Simulation summary

A 2D sheet of BN (P-6m2, No. 187) (1 layer thick) was studied in vdW-DF-cx, where its theoretical energy gap equals 4.10 eV. As measured, BN (P-6m2) has an optical gap of 6.1 eV (film, 1 layer, 10 K, deep-UV reflectance and photoluminescence).

A neutral F vacancy defect in sodium gold fluoride NaAuF₄ (I4/mcm, No. 140) (supercell of 24 atoms) was studied in PBEsol (remark: doubtful), where its total spin moment m_s of the cell equals 1 Bohr magnetons.

A 2D sheet of 2H-TaS₂ (3 monolayers) was studied in LDA (VWN), where its density of electronic states g(E) within roughly 0.2 eV on either side of the Fermi level equals 0.754 states/eV per atom.

Within PBE, shandite-type Ni3Sn2S2 (R-3m) (remark: doubtful) is found to have a density of electronic states g(E) within roughly 0.4 eV on either side of the Fermi level of 0.472 states/eV per atom.

A neutral Sr vacancy defect in Sr₂AsH (P4/mmm, No. 123) (supercell of 32 atoms) was studied in PBEsol, where its density of electronic states g(E) within roughly 0.4 eV on either side of the Fermi level equals 0.192 states/eV per atom.

A neutral Y vacancy defect (16-fold site) in Y₃Si₂F (P-4m2, No. 115) (supercell of 24 atoms) was studied in PBEsol, where its density of electronic states g(E) within roughly 0.4 eV on either side of the Fermi level equals 0.559 states/eV per atom.

The (010) surface of TiNbO4 (Pnc2) (4.7 Å film) was studied in r2SCAN (remark: doubtful), where its work function φ equals 4.46 eV.

The (0001) surface plane of corundum-type In₂O₃ (7.2-Å-thick slab) was studied in PBEsol+D3(BJ), where its surface energy σ equals 1.51 J/m².

The (001) surface of HfO2 (Pbca) (10.1 Å film) was studied in PBE0@PBE, where its electron affinity equals 2.62 eV. Experimentally, HfO2 (phase not stated) has an electron affinity of 2.5 eV.

Within SevenNet-l3i5+D3(BJ) (machine-learned potential), Mg₃ZnCd₂S₃Se₃ (P31m, No. 157) is found to have a transverse acoustic velocity v_T in polycrystalline form of 1.963 km s⁻¹ and a Debye characteristic temperature from elastic data of 227.2 K.

The (110) surface plane of ordered Zr₀.₅Ti₀.₅Si₂ (F222, No. 22) (4.3-Å-thick slab) was studied in PBE (remark: doubtful: the cells may differ in a second way, such as a distortion that only some of them made, so their differences needn't come from the stated change), where its density of electronic states g(E) within roughly 0.2 eV on either side of the Fermi level equals 0.459 states/eV per atom.

Neutral interstitial N in ordered PtGe₀.₂₅Si₀.₇₅ (Pmc2₁, No. 26) (supercell of 32 atoms) was studied in LAK, where its density of electronic states g(E) within roughly 0.4 eV on either side of the Fermi level equals 0.215 states/eV per atom.